{"formula": "Ga2AlP2N", "sg": "I-4m2, no. 119", "xc": "DFT-r2SCAN", "theoretical E_g (direct) [eV]": 1.055}
{"formula": "antifluorite Li2Se", "sg": "Fm-3m", "case": "+0.5% biaxial strain in the (001) plane", "xc": "HSE06@PBE", "theoretical E_g (direct) [eV]": 4.367}
{"formula": "zinc silicon nitride", "sg": "R-3m, no. 166", "case": "+1.5% uniaxial deformation along [1-100]", "xc": "PBE+D3", "theoretical E_g (direct) [eV]": 2.742}
{"formula": "inverse perovskite potassium auride oxide", "xc": "PBE0@PBE", "theoretical E_g (direct) [eV]": 2.636}
{"formula": "zinc blende beryllium selenide", "case": "+1.5% [111] uniaxial strain, lateral dimensions fixed", "xc": "RPBE", "theoretical E_g (direct) [eV]": 4.318, "experimental value": "unstrained BeSe (zincblende, F-43m): smallest direct gap 5.5 eV (direct gap at zone centre)"}
{"formula": "ordered In0.5Ga0.5N", "sg": "P3m1, no. 156", "case": "(0001) in-plane biaxial strain of +2.4%", "xc": "LDA (VWN)", "theoretical E_g (direct) [eV]": 0.341, "experimental value": "In0.5Ga0.5N (alloy, wurtzite, P63mc): band gap 1.75 eV (film, 295 K, optical absorption)"}
{"formula": "zinc blende cadmium telluride", "sg": "F-43m, no. 216", "case": "(001) in-plane biaxial strain of +1.5%", "xc": "mBJ", "theoretical E_g (direct) [eV]": 1.696, "experimental value": "unstrained CdTe (cubic, F-43m): band gap 1.45 eV"}
{"formula": "scandium silver selenide (ScAgSe2)", "sg": "P-3m1, no. 164", "case": "(0001) in-plane biaxial strain of -0.75%", "xc": "AM05", "theoretical E_g (direct) [eV]": 0.972}
{"formula": "AlBN2", "sg": "R3m", "xc": "DFT-PBE", "theoretical E_g (direct) [eV]": 3.945}
{"formula": "Sc2GaN3", "sg": "P-3m1", "case": "on the lattice of Sc2InN3", "xc": "WC", "theoretical E_g (direct) [eV]": 1.936}
{"formula": "gamma-CuI", "sg": "F-43m", "xc": "DFT-r2SCAN", "theoretical E_g (direct) [eV]": 1.679, "experimental value": "band gap 3.1 eV (zincblende)"}
{"formula": "B3 aluminum arsenide", "case": "(110) in-plane biaxial strain of +0.75%", "xc": "r²SCAN+D3(BJ)", "theoretical E_g (direct) [eV]": 2.592, "experimental value": "unstrained AlAs (F-43m): smallest direct gap 3.13 eV"}
{"formula": "cadmium chloride", "sg": "R-3m, no. 166", "case": "under 6 GPa", "xc": "r²SCAN+D4", "theoretical E_g (direct) [eV]": 4.406, "experimental value": "CdCl2 (R-3m) at ambient pressure: band gap 6.4 eV (single crystal, near-normal-incidence reflectance)"}
{"formula": "antiperovskite Sr3NBi", "xc": "LAK", "theoretical E_g (direct) [eV]": 0.421, "experimental value": "band gap 0.89 eV (powder, diffuse reflectance)"}
{"formula": "rock salt calcium sulfide", "sg": "Fm-3m, no. 225", "xc": "GLLB-SC", "theoretical E_g (direct) [eV]": 5.350, "experimental value": "smallest direct gap 5.3 eV"}
{"formula": "cubic lithium bismuthide", "xc": "HSE06@PBE", "theoretical E_g (direct) [eV]": 1.723}
{"formula": "copper scandium oxide", "sg": "R-3m, no. 166", "case": "cell parameters taken from NaScO2", "xc": "DFT (LDA)", "theoretical E_g (direct) [eV]": 1.288, "experimental value": "unstrained CuScO2 (3-layer polytype, R-3m): optical gap 3.88 eV (powder, UV-vis absorption spectra)"}
{"formula": "ordered Ga0.5Al0.5N", "sg": "R3m, no. 160", "xc": "HSE06@PBE", "theoretical E_g (direct) [eV]": 4.028}
{"formula": "Mg3NF3", "sg": "Pm-3m, no. 221", "case": "(111) in-plane biaxial strain of -1.2%", "xc": "HSE06@PBE", "theoretical E_g (direct) [eV]": 5.338}
{"formula": "SrGaSiH", "sg": "P3m1, no. 156", "xc": "GW (G₀W₀@PBE)", "theoretical E_g (direct) [eV]": 1.653}
{"formula": "zinc blende gallium arsenide", "case": "(001) in-plane biaxial strain of -3%", "xc": "HSE06@PBE", "theoretical E_g (direct) [eV]": 1.398, "experimental value": "unstrained GaAs (cubic, F-43m): band gap 1.35 eV"}
{"formula": "wurtzite AlN", "sg": "P63mc", "case": "-1.5% uniaxial strain along [11-20]", "xc": "PBE+D2", "theoretical E_g (direct) [eV]": 4.260, "experimental value": "unstrained AlN (2H, P63mc): band gap 6.2 eV (300 K)"}
{"formula": "scandium indium aluminum nitride (Sc2InAlN4)", "sg": "Cmmm, no. 65", "xc": "AM05", "theoretical E_g (direct) [eV]": 0.826}
{"formula": "wurtzite cadmium sulfide", "case": "under 2 GPa", "xc": "HSE06@PBE", "theoretical E_g (direct) [eV]": 2.191, "experimental value": "CdS (hexagonal, P63mc) at ambient pressure: band gap 2.42 eV"}